| crystal | symmetry | case | functional | remark | highest phonon wavenumber at q = 0 (without LO–TO splitting) [1/cm] | experimental value |
|---|---|---|---|---|---|---|
| anatase titanium(IV) oxide | #141 | external pressure of 4.5 GPa | LDA | without LO-TO splitting | 663 | TiO2 (anatase, I41/amd) at ambient pressure: highest zone-centre phonon = 639 cm⁻¹ (powder, Raman) |
| Al3BN2P2 | P-4m2 | - | PBEsol | without LO-TO splitting | 718 | - |
| Rh2CuAl | P4/mmm | - | PET-OMAD-S (machine-learned potential) | without LO-TO splitting | 311 | - |
| Hg2Na | #227 | lattice fixed to that of NaAg2 | PET-OMAD-S (machine-learned potential) | without LO-TO splitting | 225 | - |
| anti-CdI2-type ditantalum carbide | - | -3.6% (0001) biaxial strain, out-of-plane dimension fixed | PBEsol | without LO-TO splitting | 727 | - |
| NbMo2 | I4/mmm | - | PET-OMAD-S (machine-learned potential) | without LO-TO splitting | 255 | - |
| Ta2B (ditantalum boride) | #164 | - | r²SCAN | without LO-TO splitting | 646 | - |
| WC-type molybdenum monophosphide | - | under biaxial strain of +1.5% in the (10-10) plane | r²SCAN | without LO-TO splitting | 397 | unstrained MoP (P-6m2): highest zone-centre phonon = 409 cm⁻¹ (single crystal, Raman at room temperature) |
| zinc-blende CdS | F-43m | - | PBE | without LO-TO splitting | 216 | CdS (F-43m): highest zone-centre phonon = 246 cm⁻¹ (film, 4.1 nm, 100 K, in situ resonant Raman) |
| Li8SnO6 (octalithium stannate) | #148 | - | PBEsol | without LO-TO splitting | 633 | - |
| SnSi5 | #119 | - | GFN1-xTB (tight binding) | without LO-TO splitting | 454 | - |
| Al3CuCo | #156 | - | MACE-MPA-0 (machine-learned potential) | without LO-TO splitting | 359 | - |
| LiAuGe | P63/mmc | - | PBEsol | without LO-TO splitting | 346 | - |
| Y2InN3 | P-3m1 | - | PBEsol | without LO-TO splitting | 561 | - |
| δ′-NbN | P63/mmc | -1% biaxial strain in the (0001) plane | SevenNet-0 (machine-learned potential) | without LO-TO splitting | 522 | - |
| CSi5 | #119 | - | PET-OMAD-S (machine-learned potential) | without LO-TO splitting | 596 | - |
| L12 Pd3La | #221 | -3.6% (001) biaxial strain, out-of-plane dimension fixed | PBEsol | without LO-TO splitting | 193 | - |
| NaNGeO | R3m | - | MACE-MPA-0 (machine-learned potential) | without LO-TO splitting | 879 | - |
| AlCo2Mo | #123 | - | PBEsol | without LO-TO splitting | 356 | - |
| BAlP2 | #115 | - | PBEsol | without LO-TO splitting | 694 | - |
| ScAlN2 | P-4m2 | - | PET-MAD-S 1.6+D3(BJ) (machine-learned potential) | without LO-TO splitting | 688 | - |
| rock-salt TiC | Fm-3m | +2.25% shear strain between [110] and [001] | PBEsol | without LO-TO splitting | 552 | - |
| B1 tantalum(IV) carbide | - | - | r²SCAN | without LO-TO splitting | 542 | - |
| ZnSiN2 (zinc silicon nitride) | #166 | - | PBEsol | without LO-TO splitting | 725 | - |
| B1 strontium monoxide | - | - | PBE | without LO-TO splitting | 191 | highest zone-centre phonon = 224.2 cm⁻¹ (TO mode) |
| rock-salt yttrium monosulphide | - | - | PET-OMat-S (machine-learned potential) | without LO-TO splitting | 282 | - |
| Ir3Si | #221 | - | PBE | without LO-TO splitting | 214 | - |
| AlCu2Ru | #225 | - | PBEsol | without LO-TO splitting | 277 | - |
| CaCN2 (calcium carbodiimide) | #166 | +1.5% (0001) biaxial strain, out-of-plane dimension fixed | WC | without LO-TO splitting | 2041 | unstrained CaCN2 (R-3m): highest zone-centre phonon = 2031 cm⁻¹ (powder, IR absorption) |
| NbTaC | #156 | - | PET-OMat-S (machine-learned potential) | without LO-TO splitting | 627 | - |
| ceria (CeO2) | Fm-3m | -2% uniaxial strain along [111] | PBEsol | without LO-TO splitting | 439 | unstrained CeO2 (fluorite, Fm-3m): highest zone-centre phonon = 465 cm⁻¹ |
| SiC (carborundum) | #44 | - | PET-OMAD-S (machine-learned potential) | without LO-TO splitting | 906 | SiC (3C (zinc blende), F-43m): highest zone-centre phonon = 797.5 cm⁻¹ (292 K, FTIR reflectance) |